Computed values

## ilmenite NiTiO3, +4.5% uniaxial strain along [1-100]
PET-OMat-S (machine-learned potential) results
remark: not the ground state; without LO-TO splitting
top zone-centre optical mode: 673 cm^-1
measured: unstrained NiTiO3 (R-3): highest zone-centre phonon 705 cm⁻¹ (powder, Raman spectroscopy)